First-principles data

At the WC level, a neutral vacancy on the platinum sublattice (V_Pt) (site 1 of 4) in tetragonal Pt9Zn2In (#123) (24-atom cell) shows a density of electronic states g(E) within roughly 0.4 eV on either side of the Fermi level of 0.793 states/eV per atom.
According to HSE, the trigonal SrAgCu2Sb2 (10-10) surface (#164) (7.6 Å film) has a density of electronic states g(E) within roughly 0.2 eV on either side of the Fermi level of 0.324 states/eV per atom.
At the TM level, V4WRu (Cmmm) shows a density of electronic states g(E) within roughly 0.2 eV on either side of the Fermi level of 0.506 states/eV per atom.
At the r²SCAN level, cubic scandium fluoride (ScF3) (#221) shows a B0 of 98 GPa. When it is measured, the bulk modulus is 60 GPa (powder, high-pressure diffraction in silicone oil).